Within PBEsol, LiCuIn2Se2S2 (C2) is found to have an electron effective mass of 0.11 m_e.
rhombohedral Sn7S5SeTe (No. 160) was studied in PBEsol, where its formation energy equals -0.4 eV atom⁻¹.
Measurements on Cu3AsS4 (enargite, Pmn21) find a refractive index of 2.93 (middle principal value). orthorhombic Cu3AsS4 (No. 25) was studied in r2SCAN, where its reflectance at 589 nm equals 20.13 %, its refractive index at 589 nm equals 2.038, its extinction coefficient at 589 nm equals 0.989, its refractive index at 193 nm equals 2.347 and its extinction coefficient at 193 nm equals 1.515.
trigonal CoNi3Ag2 (No. 156) was studied in MACE-MPA-0 (machine-learned potential), where its lowest zone-center optical phonon frequency (negative if imaginary) equals 42.27 cm^-1.
tetragonal Ba2YAuO6 (No. 123) (ordered P4/mmm structure with 67% unlike-atom pairs) was studied in r2SCAN+D3(BJ)-ATM, where its relative energy vs. Fm-3m ordering equals 91.15 meV atom⁻¹.
trigonal ordered Mg0.25Cd0.75S0.25Se0.75 (No. 156) was studied in HSE06, where its calculated direct band gap equals 2.055 eV.
Within r2SCAN+D3(BJ), monoclinic C18H8N4O2 (No. 14) is found to have a lowest zone-center optical phonon frequency (negative if imaginary) of 28.04 cm^-1.
Within TASK, orthorhombic copper(II) molybdate (No. 63) is found to have a maximum spin magnetic moment on a single atom of 0.690 Bohr magnetons.
monoclinic In3AsS3 (No. 8) was studied in MACE-MPA-0 (machine-learned potential), where its bulk modulus B0 equals 29 GPa.
Within r2SCAN, orthorhombic triiron boride (No. 62) ((010) plane strained biaxially by +2%) (remark: doubtful) is found to have a cell volume per atom of 10 Å3/atom.
tetragonal YCr2Si2 (No. 139) was studied in PBEsol+DMFT, where its largest lasting magnetic moment of any d shell in the paramagnetic regime equals 1.323 Bohr magnetons, its max. d-shell μ_inst equals 2.383 Bohr magnetons and its mass enhancement m*/m equals 2.552.
orthorhombic IrIn2BiO8 (No. 65) ((001) plane strained biaxially by +0.8%) was studied in SevenNet-l3i5 (machine-learned potential), where its cell volume per atom equals 13 Å3/atom.
rhombohedral HgSnSe (No. 160) was studied in PBEsol, where its directional harmonic mean hole mass ⟨1/mh*⟩⁻¹ equals 0.435 m_e.
Within HSE06, rhombohedral CdPbSSe (No. 160) is found to have a calculated VBM–CBM gap of 1.2 eV.
Within r2SCAN, Ta2NbMo3 (R-3m) (on the lattice of Hf2NbMo3) is found to have a C33 of 275.4 GPa, a C44 of 58.04 GPa, a Poisson's ratio (Hill) of 0.342, a longitudinal sound speed in the polycrystalline material of 4.887 km/s, a vt (polycrystal) of 2.394 km/s and an elastic Debye temperature θD of 303.4 K.
In experiments on unstrained MgSiAs2 (I-42d), the band gap is 1.83 eV. chalcopyrite MgSiAs2 (I-42d) (-1.5% biaxial strain in the (100) plane) was studied in HSE06, where its calculated VBM–CBM gap equals 1.7 eV.